{"formula": "Sn₃Te₂Se", "sg": "Pnma", "case": "temperature: 900, bands: hse06, carriers: holes, doping: 19", "xc": "AMSET without the carriers' screening of phonons (r²SCAN's bands fitted to HSE06's, with spin-orbit coupling)", "share of polar phonons in the pure crystal's scattering of holes at 900 K [%]": 94, "rate at which polar phonons scatter holes in the pure crystal at 900 K [per ps]": 106.5, "Seebeck coefficient with 10¹⁹ holes per cm³ at 900 K by AMSET [μV/K]": 209}
{"formula": "LiThSb₂", "sg": "I4/mmm", "case": "(114) slab", "xc": "r²SCAN+rVV10", "surface energy [J/m2]": 0.88}
{"formula": "CuGeAsSe", "sg": "R3m", "xc": "DFT (r2SCAN)", "resistivity at 300 K of a square wire 8 nm wide in r2SCAN, with any correction for spin-orbit coupling [μΩ cm]": 131.8, "Drude lifetime of the electrons at 300 K in r2SCAN, with any correction for spin-orbit coupling [fs]": 35.8, "phonon-limited resistivity at 77 K by Ziman's formula in r2SCAN, with any correction for spin-orbit coupling [μΩ cm]": 9.44, "plasma energy in r2SCAN, with any correction for spin-orbit coupling [eV]": 1.52, "rise of the phonon-limited resistivity with temperature at 300 K in r2SCAN, with any correction for spin-orbit coupling [% per K]": 0.364, "ratio of the highest to the lowest resistivity by direction": 1.90}
{"formula": "tetragonal zircon bismuth vanadate", "sg": "I4₁/amd", "case": "(100) slab", "xc": "r²SCAN+rVV10", "surface energy [J/m2]": 0.52}
{"formula": "LiScS₂", "sg": "P3m1", "case": "temperature: 300, grain: 20", "xc": "r²SCAN+rVV10", "lattice thermal conductivity in its best direction at 300 K by the Boltzmann equation in r2SCAN [W/(m K)]": 15.63, "mean lattice thermal conductivity with one isotope of each element at 300 K by the Boltzmann equation in r2SCAN [W/(m K)]": 12.67, "share of the heat-carrying phonons' scattering that is by four-phonon collisions at 300 K by the Boltzmann equation in r2SCAN [%]": 9.4, "free path beyond which half of the heat is carried at 300 K by the Boltzmann equation in r2SCAN [nm]": 36.8, "lattice thermal conductivity along a at 300 K by the Boltzmann equation in r2SCAN [W/(m K)]": 15.63, "lattice thermal conductivity along b at 300 K by the Boltzmann equation in r2SCAN [W/(m K)]": 15.63}
{"formula": "bismuth oxide", "sg": "Pnma", "xc": "r²SCAN+rVV10", "bulk modulus [GPa]": 31, "experiment": "Bi2O3 (alpha, monoclinic, P21/c): bulk modulus 85.4 GPa (powder, 300 K, high-pressure synchrotron XRD)"}
{"formula": "Ca₂Y₂TeSe₃", "sg": "I4/mmm", "xc": "DFT (r2SCAN)", "density [g/cm³]": 4.93, "energy above competing phases [meV/atom]": 67, "cohesive energy [eV/atom]": 4.79, "states at Fermi level [per eV per atom]": 0.32}
{"formula": "Hf₇Cu₁₀", "sg": "Cmce", "xc": "DFT (r2SCAN)", "net magnetic moment [μB/atom]": 0.00}
{"formula": "Ba2AgP", "sg": "Fm-3m", "case": "(331) surface", "xc": "r²SCAN+rVV10", "surface energy [J/m2]": 0.64}
{"formula": "MgBe3Se4", "sg": "P-43m", "case": "temperature: 300", "xc": "DFT (r2SCAN)", "lattice thermal conductivity in its best direction at 300 K by the Boltzmann equation in r2SCAN [W/(m K)]": 28.86, "mean lattice thermal conductivity with one isotope of each element at 300 K by the Boltzmann equation in r2SCAN [W/(m K)]": 32.70, "share of the heat-carrying phonons' scattering that is by four-phonon collisions at 300 K by the Boltzmann equation in r2SCAN [%]": 6.7, "free path beyond which half of the heat is carried at 300 K by the Boltzmann equation in r2SCAN [nm]": 167.2, "lattice thermal conductivity along a at 300 K by the Boltzmann equation in r2SCAN [W/(m K)]": 28.86, "lattice thermal conductivity along b at 300 K by the Boltzmann equation in r2SCAN [W/(m K)]": 28.86}
{"formula": "Sn₄Sb₃", "sg": "R-3m", "xc": "DFT (r2SCAN)", "formation energy [eV/atom]": 0.02}
{"formula": "Cu₆In₅AlO₁₂", "sg": "P-31m", "case": "temperature: 300, grain: 50", "xc": "Boltzmann equation in r²SCAN+U", "mean lattice thermal conductivity at 300 K by the Boltzmann equation in r2SCAN+U [W/(m K)]": 15.40, "lattice thermal conductivity in its worst direction at 300 K by the Boltzmann equation in r2SCAN+U [W/(m K)]": 13.84, "ratio of the best direction's lattice thermal conductivity to the worst's at 300 K by the Boltzmann equation in r2SCAN+U": 1.17, "mean width of the phonons, as a share of their frequency, at 300 K by the Boltzmann equation in r2SCAN+U [%]": 1.25, "share of the lattice thermal conductivity that is tunnelling between modes at 300 K by the Boltzmann equation in r2SCAN+U [%]": 2.83, "mean lattice thermal conductivity in r2SCAN+U at 300 K in grains of 50 nm [W/(m K)]": 6.0}
{"formula": "cesium hexafluorotantalate", "sg": "R-3", "xc": "r²SCAN+rVV10", "shear modulus [GPa]": 8, "Young's modulus [GPa]": 22}
{"formula": "antimony nitride", "sg": "Pnma", "xc": "r²SCAN+D4", "volume [Å³/atom]": 19.1}
{"formula": "MgTi₄N₄", "sg": "I4/mmm", "case": "spin-orbit: if heavy", "xc": "phonons alone in r²SCAN, at 300 K", "phonon-limited resistivity at 300 K in r2SCAN, with any correction for spin-orbit coupling [μΩ cm]": 27.29, "mean free path of electrons at 300 K in r2SCAN, with any correction for spin-orbit coupling [nm]": 3.7}
{"formula": "Fe3Rh2Ir3", "sg": "P4/mmm", "xc": "DFT (r2SCAN)", "volume [Å³/atom]": 13.4}
{"formula": "TlInS2", "sg": "R-3m", "case": "(10-14) surface", "xc": "DFT (r2SCAN)", "surface energy [J/m2]": 0.27}
{"formula": "Ca₂MgHgS₄", "sg": "P-3m1", "case": "(01-12) slab", "xc": "DFT (r2SCAN)", "ionization energy [eV]": 5.52}
{"formula": "CsInSb₄", "sg": "C2", "case": "temperature: 600, bands: hse06, carriers: electrons, doping: 19", "xc": "strained cells' levels (r²SCAN, without spin-orbit coupling)", "electrons' deformation potential [eV]": 1.9}
{"formula": "Cd₂Ge₂As₃P", "sg": "C2", "xc": "Boltzmann equation in r²SCAN+rVV10", "share of the lattice thermal conductivity that is tunnelling between modes at 300 K by the Boltzmann equation in r2SCAN [%]": 0.87, "ratio of the best direction's lattice thermal conductivity to the worst's at 300 K by the Boltzmann equation in r2SCAN": 1.07, "lattice thermal conductivity in its worst direction at 300 K by the Boltzmann equation in r2SCAN [W/(m K)]": 6.85, "mean width of the phonons, as a share of their frequency, at 300 K by the Boltzmann equation in r2SCAN [%]": 1.20, "mean lattice thermal conductivity at 300 K by the Boltzmann equation in r2SCAN [W/(m K)]": 7.16}
{"formula": "K₆Mg₃As₄S₁₄", "sg": "I2₁3", "case": "temperature: 300", "xc": "Boltzmann equation in r²SCAN", "mean lattice thermal conductivity in r2SCAN at 300 K [W/(m K)]": 0.47, "lattice thermal conductivity in its worst direction at 300 K by the Boltzmann equation in r2SCAN [W/(m K)]": 0.47, "ratio of the best direction's lattice thermal conductivity to the worst's at 300 K by the Boltzmann equation in r2SCAN": 1.00, "mean width of the phonons, as a share of their frequency, at 300 K by the Boltzmann equation in r2SCAN [%]": 4.83, "share of the lattice thermal conductivity that is tunnelling between modes at 300 K by the Boltzmann equation in r2SCAN [%]": 53.54}
{"formula": "silicon disulfide", "sg": "I-42d", "case": "temperature: 300", "xc": "Boltzmann equation in r²SCAN", "mean lattice thermal conductivity at 300 K by the Boltzmann equation in r2SCAN [W/(m K)]": 3.75, "lattice thermal conductivity in r2SCAN at 300 K in the worst direction [W/(m K)]": 2.23, "ratio of the lattice thermal conductivity in r2SCAN at 300 K in the best direction to that in the worst": 3.1, "mean width of the phonons, as a share of their frequency, in r2SCAN at 300 K [%]": 1.0, "share of the lattice thermal conductivity that is tunnelling between modes at 300 K by the Boltzmann equation in r2SCAN [%]": 5.61}
{"formula": "Mo₂Ga₂C", "sg": "P6₃/mmc", "xc": "DFT (r2SCAN)", "net magnetic moment [μB/atom]": 0.00}
{"formula": "ZnNi₂O₄", "sg": "I4₁/a", "case": "temperature: 300", "xc": "r²SCAN+U", "share of the heat-carrying phonons' scattering that is by four-phonon collisions at 300 K by the Boltzmann equation in r2SCAN+U [%]": 2.8, "free path beyond which half of the heat is carried at 300 K by the Boltzmann equation in r2SCAN+U [nm]": 101.7}
{"formula": "LiThRh₂", "sg": "P4/mmm", "xc": "DFT (PBEsol)", "bulk modulus [GPa]": 130}
{"formula": "Pt₅Si₃", "sg": "Fmmm", "xc": "DFT (r2SCAN)", "formation energy [eV/atom]": -0.67}
{"formula": "BaLa₄O₆", "sg": "C2/m", "xc": "r²SCAN, from the optical spectrum", "plasma energy of the free electrons [eV]": 2.33}
{"formula": "Ti₃Se₄", "sg": "P6₃/m", "xc": "DFT (r2SCAN)", "formation energy [eV/atom]": -1.37}
{"formula": "Ag₂CdSiTe₂Se₂", "sg": "C2", "xc": "r²SCAN+rVV10", "largest acousto-optic figure of merit for longitudinal sound [10⁻¹⁵ s³/kg]": 30.82, "largest Brillouin figure n⁷p²/ρv [10⁻⁹ m² s/kg]": 724.7, "change of the mean refractive index with pressure [10⁻³ per GPa]": 0.98, "largest stress-optic coefficient [per TPa]": 75.3}
{"formula": "Ni5SiO8", "sg": "C2/m", "xc": "r²SCAN+U", "density [g/cm³]": 5.52, "energy above competing phases [meV/atom]": 79}
{"formula": "RbBaSnNbO₆", "sg": "P4/nmm", "xc": "DFT (r2SCAN)", "lattice thermal conductivity along a at 300 K by the Boltzmann equation in r2SCAN [W/(m K)]": 10.67, "lattice thermal conductivity along b at 300 K by the Boltzmann equation in r2SCAN [W/(m K)]": 10.67, "lattice thermal conductivity along c at 300 K by the Boltzmann equation in r2SCAN [W/(m K)]": 8.94, "free path beyond which half of the heat is carried at 300 K by the Boltzmann equation in r2SCAN [nm]": 41.0, "mean lattice thermal conductivity with one isotope of each element at 300 K by the Boltzmann equation in r2SCAN [W/(m K)]": 10.24, "share of the heat-carrying phonons' scattering that is by four-phonon collisions at 300 K by the Boltzmann equation in r2SCAN [%]": 4.0}
{"formula": "BaLa₂MnSeS₄", "sg": "I4/mcm", "xc": "hybrid DFT (HSE06)", "calculated band gap [eV]": 2.08}